Simulation summary

Q: What does r2SCAN give for Ni2NbGa in P63/mmc?
A: The modulus of rigidity (G) is 87 GPa and the Young's modulus E is 229 GPa.

Q: What does r2SCAN give for Fe3Pt13 in Amm2, No. 38?
A: The modulus of rigidity (G) is 70 GPa and the Young's modulus E is 191 GPa.

Task: estimate the r2SCAN+U result for Y3FeO6 in Cmc2_1, No. 36.
Answer: modulus of rigidity (G) 66 GPa and Young's modulus E 172 GPa

Task: estimate the r2SCAN result for Pd4Zn9 in I-42m.
Answer: modulus of rigidity (G) 36 GPa and Young's modulus E 98 GPa

Q: What does r2SCAN+U give for GaTaO4 in I41md?
A: The modulus of rigidity (G) is 109 GPa and the Young's modulus E is 283 GPa.

Q: What does r2SCAN give for RbCu2VS4 in Ama2?
A: The modulus of rigidity (G) is 13 GPa and the Young's modulus E is 33 GPa.

Task: estimate the r2SCAN result for SrY2O4 (strontium yttrate) in Pnma, No. 62.
Answer: modulus of rigidity (G) 68 GPa and Young's modulus E 173 GPa
In experiments on it, the shear modulus is 64 GPa (polycrystal, 99% dense, ultrasonic pulse-echo) and the Young's modulus is 162 GPa (polycrystal, 298 K, 98.8% dense, ultrasonic pulse-echo).

Task: estimate the r2SCAN+rVV10 result for Y4P3S in I4/mmm, No. 139.
Answer: modulus of rigidity (G) 68 GPa and Young's modulus E 164 GPa

Q: What does r2SCAN give for BiInS2 in R-3m, No. 166?
A: The modulus of rigidity (G) is 22 GPa and the Young's modulus E is 55 GPa.

Q: What does r2SCAN give for ZrSnSe4 in P2/m, No. 10?
A: The modulus of rigidity (G) is 13 GPa and the Young's modulus E is 33 GPa.

Task: estimate the PBEsol result for Sc3RhSi3 in Pnma, No. 62.
Answer: modulus of rigidity (G) 80 GPa and Young's modulus E 199 GPa

Q: What does r2SCAN+U give for ZnNi2O4 in I41/a?
A: The modulus of rigidity (G) is 69 GPa and the Young's modulus E is 185 GPa.

Q: What does r2SCAN+U give for Fe2P3O10 in P21/m?
A: The modulus of rigidity (G) is 47 GPa and the Young's modulus E is 123 GPa.

Task: estimate the r2SCAN result for LuNiO3 in Pnma.
Answer: modulus of rigidity (G) 93 GPa and Young's modulus E 243 GPa

Q: What does r2SCAN+U give for Li2Ni3F8 in P4_332, No. 212?
A: The modulus of rigidity (G) is 24 GPa and the Young's modulus E is 62 GPa.

Q: What does r2SCAN give for Mg4MnB10 in P6/mmm, No. 191?
A: The modulus of rigidity (G) is 128 GPa and the Young's modulus E is 304 GPa.

Task: estimate the r2SCAN result for SrAu3Ga4 in P4/mmm, No. 123.
Answer: modulus of rigidity (G) 22 GPa and Young's modulus E 60 GPa

Task: estimate the r2SCAN result for Cs3OsO4 in I4/mmm.
Answer: modulus of rigidity (G) 16 GPa and Young's modulus E 41 GPa

Q: What does r2SCAN give for tetragonal barium tungsten oxide?
A: The modulus of rigidity (G) is 26 GPa and the Young's modulus E is 69 GPa.

Q: What does r2SCAN+rVV10 give for AgIn5Te8 in P-42m, No. 111?
A: The modulus of rigidity (G) is 14 GPa and the Young's modulus E is 37 GPa.

Task: estimate the r2SCAN+rVV10 result for Tl2Ag2GeTe4 in Fmm2, No. 42.
Answer: modulus of rigidity (G) 13 GPa and Young's modulus E 34 GPa

Task: estimate the r2SCAN+rVV10 result for Hf2Sn in Pnma, No. 62.
Answer: modulus of rigidity (G) 59 GPa and Young's modulus E 153 GPa

Task: estimate the PBEsol result for sudburyite (PdSb) in P63/mmc.
Answer: modulus of rigidity (G) 33 GPa and Young's modulus E 91 GPa

Q: What does r2SCAN give for PuIn5 in Cmmm, No. 65?
A: The modulus of rigidity (G) is 17 GPa and the Young's modulus E is 46 GPa.